PET-OMAD-S+D3(BJ) (machine-learned potential) predicts that NbP (I4₁md) has a lowest q = 0 optical phonon frequency ν_opt (minus sign if imaginary) of 179.0 cm^-1. TASK predicts that ZrS₂ (P3̄m1) (-1.5% biaxial strain in the (0001) plane) has an effective mass of electrons of 0.56 mₑ. revTPSS gives Al₂TlCAs (P4mm) (+3% biaxial strain in the (001) plane) a total energy per atom referenced to zero strain of 13.16 meV/atom and a mean in-plane stress σ_∥ (positive = tensile) of 3.362 GPa. PBE+D3(BJ) predicts that ordered Hf₀.₅Zr₀.₅Cl₄ (P2) (+1% biaxial strain in the (001) plane) has a total energy per atom referenced to zero strain of 0.278 meV/atom and a mean in-plane stress σ_∥ (positive = tensile) of 0.319 GPa. GGA-PBEsol predicts that TaAlO₄ (P4̄m2) has a calculated electronic band gap of 3.01 eV. SevenNet-l3i5 (machine-learned potential) predicts that AlGa₃In₂N₆ (P3m1) has a bulk modulus B of 153 GPa. MACE-MPA-0 (machine-learned potential) gives Bi₂LuO₄Cl (P4/mmm) a bulk modulus B of 69 GPa. GW (G₀W₀@PBE) predicts that ordered Sc₀.₅Ga₀.₅BN₂ (P4̄2m) (+0.8% uniaxial strain along [110]) has a calculated electronic band gap of 3.42 eV. LAK predicts that Tl₄Pt (Im3̄m) (at 3 GPa) has a DOS near E_F (about ±0.2 eV) of 0.634 states/eV per atom. GW (G₀W₀@PBE) gives Mo2Se3Te (P3m1) (-2.25% biaxial strain in the (0001) plane) a calculated smallest valence-to-conduction band gap at the same k-point of 1.480 eV. Experiment gives Mo2Se3Te (alloy, P63/mmc) an optical gap of 1.42 eV (1 layer, photoluminescence peak). GGA-PBE gives CaMgAsI (Pmm2) a calculated smallest valence-to-conduction band gap at the same k-point of 1.348 eV. GGA-PBE predicts that HfNb2CN2 (P3m1) (-1.5% biaxial strain in the (0001) plane) has a calculated electronic band gap of 0.00 eV. GGA-PBE gives Ni₅Pt₃CoFe₃ (Pmm2) a cell parameter a of 3.687 Å, a lattice parameter b of 3.695 Å, a lattice constant c of 10.98 Å, a D_calc of 12.27 g/cm³, a mean nearest-neighbour (NN) spacing of 2.557 Å and a shortest Fe nearest-neighbour distance of 2.490 Å. rSCAN gives AuIn (P4/mmm) (remark: doubtful) a Fermi-surface average of v_F of 11.01 10⁵ m/s. PW91 gives MgZn3Cd2O6 (Cm) (+1% biaxial strain in the (100) plane) a volume of 13.8 Å^3/atom. HSE gives a free-standing 2D crystal of ordered W₀.₅Mo₀.₅Se₂ (+1.5% uniaxial strain along a shortest lattice vector) a calculated smallest valence-to-conduction band gap at the same k-point of 2.064 eV.